Calculated properties

Crystal; Symmetry; Functional; Remark; Formation energy [eV/atom]; experiment
BiSb3SeTe5; R3m, no. 160; MACE-MPA-0+D3(BJ) (machine-learned potential); -; -0.20; -
AlB4N4P; Cm, no. 8; LDA; -; -0.89; -
Ag2GeO3; Pmmn, no. 59; PBE+D3(BJ); doubtful: it includes the strain energy of another functional's geometry; -0.76; -
WTiC2; R-3m, no. 166; PET-OMat-S (machine-learned potential); -; -0.45; -
GaAl3As3Sb; Pmm2, no. 25; MACE-MPA-0 (machine-learned potential); -; -0.35; -
Ti2Ga; P6_3/mmc, no. 194; LDA; doubtful: it includes the strain energy of another functional's geometry; -0.46; formation enthalpy -117 kJ/mol (powder, 298 K, direct synthesis calorimetry)
CaHgF3; R3c, no. 161; PET-MAD-S 1.6 (machine-learned potential); -; -2.82; -
RhCo3; Cmmm; MACE-MPA-0 (machine-learned potential); -; 0.06; -
pyrophanite (TiMnO3); -; PBEsol; not the ground state; -2.47; formation enthalpy -1359 kJ/mol, or -2.817 eV/atom (hexagonal, 298 K)
Li4Rh2ZnPb; R3m; PBE; doubtful: it includes the strain energy of another functional's geometry; -0.29; -
Sr3Zr2RuO9; P4/mmm, no. 123; MACE-MPA-0 (machine-learned potential); -; -2.86; -
W2MoO9; Cmmm; LDA; doubtful: it includes the strain energy of another functional's geometry; -2.35; -
PbBi2S2Te2; R-3m, no. 166; rVV10; -; -0.44; -
PtCd3Se3Te; P4/mmm, no. 123; r2SCAN; -; -0.38; -
C3Ge2Si; P3m1, no. 156; LDA; -; 0.18; -
SnBeS2; P-6m2, no. 187; r²SCAN+rVV10+SOC; doubtful: it includes the strain energy of another functional's geometry; -0.69; -